Computed values

When CoNi (Fm-3m) is measured, the saturation moment per atom is 1.2 μB (extrapolated to 0 K and infinite field, magnetic induction). GGA-PBEsol predicts that CoNi (space group P4/nmm, #129) has a magnetic moment of 1.10 μB per atom.
PBEsol+SOC predicts that UPdAs2 (space group P4/nmm) has a magnetic moment of 0.24 μB per atom.
LDA predicts that Co₂Cu₂Ru₃ (space group C2/m, #12) has a magnetic moment of 0.31 μB per atom.
GGA-PBEsol predicts that CoAuIn (space group Imma) has a magnetic moment of 0.32 μB per atom.
HSE predicts that Fe₃LaO₉Sr₂ (space group P3̄m1, #164) (biaxially strained by +1% in the (0001) plane, cell otherwise fixed) has a magnetic moment of 0.87 μB per atom.
When URhAl (P-62m) is measured, the net moment is 0.35 μB/atom (at 2 K, by magnetometry, on a single crystal). HISS gives URhAl (space group P-62m) (+2.25% uniaxial strain along [0001], other dimensions held) a magnetic moment of 0.75 μB per atom.
r2SCAN+rVV10 gives CrLaS₃ (space group R3̄, #148) a magnetic moment of 0.00 μB per atom.
DSH predicts that B₂CrGaO₆ (space group R3̄, #148) (↑↑↓ spin order) has a magnetic moment of 0.10 μB per atom.
GGA-PBEsol gives Pt2Ni (space group Cmcm) a magnetic moment of 0.41 μB per atom.
HSE predicts that Cu₂GeMnS₄ (space group I4̄2m, #121) (-1% (001) biaxial strain) has a magnetic moment of 0.62 μB per atom.
HSE predicts that CdF₆Ir (space group R3̄, #148) has a magnetic moment of 0.12 μB per atom.
HSE predicts that ClNiO₃Sr₂ (space group P4/nmm, #129) has a magnetic moment of 0.14 μB per atom.
rVV10+U predicts that ScBiFe2O6 (space group R3) (spins alternating (0001) planes) has a magnetic moment of 0.00 μB per atom.
OFR2 gives CrNi7 (space group Fm-3m) a magnetic moment of 0.72 μB per atom.
When unstrained Fe3Ge (Fm-3m) is measured, the saturation moment per atom is 1.323 μB (saturation magnetisation). MS2 predicts that Fe3Ge (space group Fm-3m) (+1.5% uniaxial strain along [111]) has a magnetic moment of 1.53 μB per atom.
LDA predicts that Mn3Si2Te6 (space group P-31c) (remark: not the ground state) has a magnetic moment of 1.16 μB per atom.
GGA-PBEsol gives Cu₂MnNi₈ (space group C2/m, #12) a magnetic moment of 0.64 μB per atom.
r²SCAN predicts that CaCs₂Mn₂Te₄ (space group C2/m, #12) (+0.8% (010) biaxial strain) has a magnetic moment of 0.00 μB per atom.
rMS-RPBEl predicts that ZnMn2TiO6 (space group R3) (-0.75% biaxial strain in the (0001) plane) has a magnetic moment of 0.20 μB per atom.
PBE0-1/3 gives murdochite-type Mg₆MnO₈ (-0.5% strain applied along the [001] axis) a magnetic moment of 0.20 μB per atom.
r²SCAN predicts that GdGe₂MnRu (space group I4̄m2, #119) (+3% (001) biaxial strain) has a magnetic moment of 0.87 μB per atom.
HSE predicts that CrNa₂ScSe₄ (space group P2/m, #10) (parallel magnetic moments) has a magnetic moment of 0.38 μB per atom.
r²SCAN predicts that Co₇Cu₂Ru₃ (space group P3m1, #156) (at the lattice parameters of Ru₃Al₂Co₇) has a magnetic moment of 1.02 μB per atom.
N12-SX gives C₁₂H₁₂Br₂Cl₂CuN₂ (space group P1̄, #2) (+1.5% (001) biaxial strain) a magnetic moment of 0.03 μB per atom.